| Formula | Space group | Case | Method | Remark | Result | experiment |
|---|---|---|---|---|---|---|
| BeAg2SiTe4 | I-42m, no. 121 | - | r2SCAN | - | mean atomic volume 28 Å3/atom | - |
| PbGe | Imm2, no. 44 | - | r2SCAN | without LO-TO splitting | highest phonon wavenumber at q = 0 (without LO–TO splitting) 227 cm⁻¹ | - |
| CuPdZnGa | F-43m | - | WC | - | density of electronic states g(E) within roughly 0.2 eV on either side of the Fermi level 0.281 states/eV per atom; mean Fermi speed 11.52 10⁵ m/s | - |
| SrRhNiGa2 | I-4m2 | - | HSE06 | - | density of electronic states g(E) within roughly 0.2 eV on either side of the Fermi level 0.272 states/eV per atom | - |
| Mg2HgN2 | C2/m, no. 12 | - | r2SCAN | doubtful | hole effective mass m_h* harmonically averaged over directions 1.142 m_e | - |
| MgZn2SSe2 | Immm, no. 71 | - | PET-MAD-S 1.6 (machine-learned potential) | - | E_f -0.9 eV per atom | - |
| ordered Ga0.5Al0.5P0.25Sb0.75 | Cm, no. 8 | - | r2SCAN | without LO-TO splitting | highest phonon wavenumber at q = 0 (without LO–TO splitting) 359 cm⁻¹ | - |
| ordered V2BSn0.5Ge0.5 | P-6m2, no. 187 | - | PET-MAD-S 1.6 (machine-learned potential) | without LO-TO splitting | highest phonon wavenumber at q = 0 (without LO–TO splitting) 643 cm⁻¹ | - |
| Sc3Sb2Te | P-3m1, no. 164 | - | SevenNet-0 (machine-learned potential) | - | lowest optical phonon frequency at Γ (imaginary shown as negative) 65.17 cm⁻¹ | - |
| BaBi2O4 | R-3m, no. 166 | - | rVV10 | - | E_f -1.8 eV per atom | - |
| KBaSb | F-43m, no. 216 | - | PBEsol+D3(BJ) | - | B_0 23 GPa | - |
| 3R-NbSe2 | - | - | PBEsol+DMFT | - | largest long-lived d-shell local moment in the paramagnetic state 0.277 μB; maximum equal-time d-shell moment 1.712 μB; quasiparticle mass enhancement 1.195 | - |
| PtB | Cmcm, no. 63 | - | HSE06 | - | mean atomic volume 11 Å3/atom | PtB (P63/mmc): volume = 9.91 Å³/atom (diffraction) |
| CoMn7 | Fm-3m, no. 225 | - | AM05 | - | density of electronic states g(E) within roughly 0.2 eV on either side of the Fermi level 1.341 states/eV per atom; degree of spin polarisation around E_F 2.75 %; largest on-site spin moment 0.715 μB | - |
| ordered Ag2SnSe1.5S0.5Te | P1, no. 1 | - | MACE-MPA-0+D3(BJ) (machine-learned potential) | - | mean atomic volume 28 Å3/atom | - |
| MgLaNi2Zn2 | P-3m1, no. 164 | - | SevenNet-0 (machine-learned potential) | - | polycrystalline shear modulus in the Voigt-Reuss-Hill approximation 18.74 GPa; isotropic Young's modulus in the Voigt–Reuss–Hill (VRH) scheme 51.82 GPa; stiffness matrix element C11 99.93 GPa; stiffness matrix element C12 57.97 GPa; stiffness matrix element C13 61.13 GPa; stiffness matrix element C33 103.6 GPa | - |
| Y2Zn2AsSbO2 | P4mm, no. 99 | - | PBEsol | - | E_f -1.8 eV per atom | - |
| K3H2F | Immm | at 1.5 GPa | MACE-MPA-0 (machine-learned potential) | without LO-TO splitting | highest phonon wavenumber at q = 0 (without LO–TO splitting) 746 cm⁻¹ | - |
| HfTe | P63mc, no. 186 | - | LDA | - | total energy with respect to the P-6m2 structure 573.5 meV atom⁻¹ | - |
| Mg2SiO4 | I-42d | at 6 GPa | TASK | - | theoretical E_g (direct) 7.974 eV | Mg2SiO4 (forsterite, Pnma) at ambient pressure: band gap = 8.7 eV (300 K, normal-incidence specular reflectance) |
| MgBeGe2P4 | I-4, no. 82 | biaxially strained by -2.4% in the (001) plane | PBEsol | doubtful | mean electronic dielectric constant ε_∞ 10.78; isotropically averaged refractive index n(λ → ∞) 3.284 | - |
| BaSrCa2Sb2O | I4mm, no. 107 | biaxially strained by -1.2% in the (001) plane | r2SCAN | - | mean atomic volume 29 Å3/atom | - |
| ordered Zn0.5Hg0.5Se | P-4m2, no. 115 | - | r2SCAN | - | E_mix (ref. ZnSe and HgSe, both F-43m) 17.80 meV atom⁻¹ | - |
| ordered VGe0.5Sn0.5 | Pmm2, no. 25 | - | HISS | - | theoretical band gap E_g 0.0 eV | - |